Computed values

Calculations on the (100) surface of Ru2GeSi in P21 (19.2 Å film) with RPBE yield a work function Φ of 4.46 eV.
Calculations on the CoCuSn2 (10-10) surface in P-3m1, No. 164 (13.8 Å slab) with RPBE (remark: doubtful: it includes the strain energy of another functional's geometry) yield an E_surf of 1.06 J/m².
With PBEsol+D3, we obtain for Na2ZnGeO4 in C2221, No. 20 (remark: doubtful) a directionally averaged hole effective mass (harmonic mean) of 6.884 m0.
Calculations on a neutral missing titanium atom (V_Ti) (next to 2 C and 4 N) in Ti5CN4 in C2/m, No. 12 (vs. pure elements, 30 atoms/cell) with LDA (remark: doubtful: it includes the strain energy of another functional's geometry) yield an energy of formation of 5.37 eV.
Calculations on Si5C3Ge2 in I-4m2, No. 119 with GFN1-xTB (tight binding) yield a density of states N(E) averaged over approximately EF ± 0.4 eV of 0.094 states/eV per atom.
Calculations on bcc Fe in Im-3m with WC yield a density of states N(E) averaged over approximately EF ± 0.2 eV of 0.963 states/eV per atom, a mean Fermi velocity ⟨vF⟩ of 4.025 10⁵ m/s, a spin polarization near the Fermi level of 46.94 % and a largest local magnetic moment (spin contribution) of 2.183 μB. Measurements on it find an ordered moment of 2.2 μB (for Fe, neutron scattering).
Calculations on ordered Cd0.75Hg0.25S0.25Te0.25Se0.5 in Cm, No. 8 with PBEsol yield an average distance between Te and its 4 nearest neighbours of 2.765 angstrom and an average distance between Se and its 4 nearest neighbours of 2.651 angstrom.
Calculations on VWN2 in Imm2, No. 44 with MACE-MPA-0 (machine-learned potential) yield a G_VRH of 143.6 GPa, a Young's modulus (Voigt–Reuss–Hill average) of 376.8 GPa, a ν_VRH of 0.312, a polycrystalline P-wave velocity of 6.731 km/s, a shear sound speed (polycrystalline) of 3.516 km/s and an elastic Debye temperature θD of 555.0 K.
With PBE+D3, we obtain for a neutral F interstitial in Li4NF in I41/a (24-atom cell) a net magnetic moment of the simulation cell (spin only) of 1 μB and a largest local magnetic moment (spin contribution) of 0.372 μB.
Calculations on Ti2CuAl3 in Cm, No. 8 with r2SCAN yield a computed E_gap of 0.00 eV.
With PBE+D3(BJ), we obtain for a two-dimensional crystal of MoReS4 in Pmma, No. 51 (1 monolayer) a ΔEf of -0.62 eV atom⁻¹.
With PBEsol, we obtain for the (001) surface of Zn2C in P42/mnm (4.9 Å film) a density of states N(E) averaged over approximately EF ± 0.2 eV of 0.621 states/eV per atom.
With r2SCAN, we obtain for the (11-20) surface of VNbC2 in P-6m2 (4.4 Å film) an E_surf of 2.56 J/m².
Calculations on a neutral Ru vacancy in BaSrRu2O6 in Imm2 (30-atom cell) with HSE06 yield a net magnetic moment of the simulation cell (spin only) of 12 μB and a largest local magnetic moment (spin contribution) of 1.421 μB.
With r2SCAN, we obtain for a neutral missing aluminum atom (V_Al) (site 3 of 4) in ordered AlAs0.75Sb0.25 in R3m, No. 160 (32 atoms/cell) a computed largest eigenvalue gap in the neighborhood of the Fermi level of 0.445 eV and a computed HOMO-LUMO gap of 0.000 eV.
With PBEsol, we obtain for Li4SO3 in P3m1, No. 156 a ΔEf of -1.28 eV atom⁻¹.
Calculations on the (110) surface of rock-salt NaBr in Fm-3m (12.5 Å film) with PBE yield an electron affinity (EA) of 2.27 eV. Experiment gives NaBr (Fm-3m) an electron affinity of 0.4 eV (experimental parameter quoted from the review by Poole et al.).
Calculations on Ti substituting for In in chalcopyrite CuInSe2 in I-42d (1 in 8) with PBEsol yield a computed HOMO-LUMO gap of 0.000 eV.
Calculations on the (11-20) surface of MgSiN2 in P3m1 (9.3 Å film) with PBEsol yield a computed smallest direct gap of 1.712 eV. Experiment gives MgSiN2 (Pna21) a smallest direct gap of 6.35 eV (film, optical transmittance).
With PBE, we obtain for a two-dimensional crystal of boron nitride an electron affinity (EA) of 1.16 eV.
Calculations on rhombohedral cesium germanium tribromide in R3m, No. 160 with PBEsol yield an a-axis lattice constant of 7.757 angstrom and a cell length c of 9.625 angstrom. In the lab, it shows a = 7.899, c = 9.998 Å (powder X-ray diffraction).
Calculations on Si3As4 in P-43m, No. 215 with LDA yield an a-axis lattice constant of 5.253 angstrom.
With PBE, we obtain for L12 Ni3Fe in Pm-3m, No. 221 an a-axis lattice constant of 3.545 angstrom. Experimentally, Ni3Fe (Pm-3m) has a = 3.552 Å (Cu3Au (L1_2) type, ordered state).
With PBEsol, we obtain for a neutral missing oxygen atom (V_O) (site 8 of 10) in Ta3SbO10 in Pm, No. 6 (vs. pure elements, 28 atoms/cell) an energy of formation of 1.96 eV.
Calculations on a neutral missing antimony atom (V_Sb) (3-fold site) in a sheet of Sb2STe2 (35 atoms/cell) with PBE (remark: doubtful) yield a net magnetic moment of the simulation cell (spin only) of 0.000 μB and a largest local magnetic moment (spin contribution) of 0.000 μB.
Calculations on the TiIrSi (010) surface in Pnma, No. 62 (3.8 Å slab) with PET-MAD-S 1.6 (machine-learned potential) yield an E_surf of 2.57 J/m².
With r2SCAN, we obtain for the europium monoxide (110) surface in Fm-3m, No. 225 (8.8 Å slab) a work function Φ of 2.48 eV. Experimentally, EuO (Fm-3m) has a work function of 2 eV.
Calculations on the (11-20) surface of PbCdTe2 in R-3m (6.6 Å film) with LDA yield a work function Φ of 4.81 eV.
With PBEsol, we obtain for the (11-20) surface of NiCuAl in P3m1 (6.6 Å film) a computed E_gap of 0.00 eV.
With PBE, we obtain for the Co2ZrSi2 (100) surface in I4/mmm, No. 139 (7.4 Å slab) a work function Φ of 4.54 eV.
Calculations on cadmium replacing lanthanum (Cd_La) in hexagonal lanthanum oxysulfide in P-3m1, No. 164 (1/12 substitution) with PBEsol (remark: doubtful) yield a mean distance between the dopant and its 4 nearest neighbours of 2.403 angstrom.
With r2SCAN, we obtain for the RuRhCoAl3 (010) surface in Amm2, No. 38 (4.1 Å slab) a density of states N(E) averaged over approximately EF ± 0.2 eV of 0.877 states/eV per atom.